First-principles data

## C2H5N7O4 (P21/c)
HSE06+D3(BJ) results
volume: 9.6 Å³/atom
experiment: volume 9.37 Å³/atom (153 K, diffraction)

## Fe₄CoGa₅ (P4/mmm, No. 123)
PBEsol results
volume: 11.6 Å³/atom

## TlFeSe₂ (C2/m, No. 12), -1% strain applied along the [010] axis
MACE-MPA-0 (machine-learned potential) results
remark: not the ground state
volume: 25.4 Å³/atom
experiment: unstrained TlFeSe2 (C2/m): volume 25.75 Å³/atom (diffraction)

## GdPd2Si2 (I4/mmm), -4.5% uniaxial strain along [001]
optPBE-vdW results
volume: 17.5 Å³/atom

## Ti₆CSe₂ (C2/m, No. 12)
SevenNet-l3i5 (machine-learned potential) results
volume: 15.4 Å³/atom

## CdBiAsO₅ (P1̄, No. 2)
PBEsol results
volume: 14.5 Å³/atom

## Bi3Se4 (R-3m), -1% uniaxial strain along [0001]
GFN1-xTB (tight binding) results
remark: doubtful: it relaxed to a cell whose proportions differ from the given one's by over 8%
volume: 25.7 Å³/atom
experiment: unstrained Bi3Se4 (R-3m): volume 29.67 Å³/atom (diffraction)

## MoB-type WB
r2SCAN+rVV10 results
volume: 10.3 Å³/atom
experiment: volume 10.27 Å³/atom (diffraction)

## In₃Al₂P₃As₂ (R3m, No. 160)
GFN1-xTB (tight binding) results
volume: 24.5 Å³/atom

## Na₃LuCl₆ (R3̄, No. 148)
LDA results
volume: 24.1 Å³/atom

## Nb₃Zr₃VBi₂ (P6̄2m, No. 189)
r2SCAN results
volume: 20.9 Å³/atom

## V₆Ru₇ (R3̄m, No. 166), -1.5% strain applied along the [0001] axis
r2SCAN results
volume: 13.4 Å³/atom

## Ag₆AsPO₈ (R3, No. 146), -1.5% (101̄0) biaxial strain
PBEsol results
volume: 13.7 Å³/atom

## CsKZn2As2 (P-3m1)
PET-OMat-S (machine-learned potential) results
volume: 29.7 Å³/atom

## In2AlNAs2 (P-3m1)
r2SCAN results
volume: 17.8 Å³/atom

## GaAl₃SbPAs₂ (Imm2, No. 44), Imm2 site ordering, fraction of unlike pairs = 100%
GFN1-xTB (tight binding) results
volume: 22.9 Å³/atom

## Pt₃Ag₇ (C2/m, No. 12), +0.75% (001) biaxial strain
PBEsol results
volume: 16.1 Å³/atom

## RhSi₄O₁₀ (P4/ncc, No. 130)
HSE06+D3 results
volume: 14.0 Å³/atom

## Lu₉Al₃O₂ (P3̄m1, No. 164)
PET-OMat-S (machine-learned potential) results
volume: 21.3 Å³/atom

## WSeS (C2/m, No. 12)
rev-vdW-DF2 results
volume: 19.3 Å³/atom

## VS₂ (R3m, No. 160)
r2SCAN+D3(BJ) results
volume: 16.7 Å³/atom

## Li3NbS2Se2 (Cmm2), -1.6% biaxial strain in the (100) plane
PET-OMat-S (machine-learned potential) results
volume: 29.0 Å³/atom

## Y2BiSe (Fd-3m)
r2SCAN results
volume: 27.6 Å³/atom

## La₂FePdGe₄ (Amm2, No. 38), ferromagnetic (100) sheets with alternating magnetization
r2SCAN results
volume: 20.7 Å³/atom

## Y₅LiIn₄ (P4/mmm, No. 123), +1.6% strain applied along the [100] axis
PET-OMat-S (machine-learned potential) results
volume: 26.4 Å³/atom

## Mn₂Ge (P6₃/mmc, No. 194), -2% strain applied along the [0001] axis
PBEsol results
volume: 12.0 Å³/atom

## Y₄Al₅Zn (Amm2, No. 38), +1% strain applied along the [100] axis
HSEsol results
volume: 21.9 Å³/atom

## C₃₀H₃₂N₂O₂ (P1̄, No. 2), pressure: 1 GPa
HSE06+D3(BJ) results
volume: 8.0 Å³/atom
experiment: C30H32N2O2 (P-1) at ambient pressure: volume 9.14 Å³/atom (293 K, diffraction)

## Ge₇Si (P4̄m2, No. 115), -2.4% (001) biaxial strain
Tersoff (force field) results
volume: 21.6 Å³/atom

## LaCo (P6₃/mmc, No. 194)
PBEsol results
volume: 21.5 Å³/atom

## zinc-blende HgS, -3.6% strain applied along the [111] axis
WC results
volume: 25.3 Å³/atom
experiment: unstrained HgS (F-43m): volume 25.05 Å³/atom (diffraction)

## Sc₄In₃Te (Cmmm, No. 65)
r2SCAN results
volume: 25.3 Å³/atom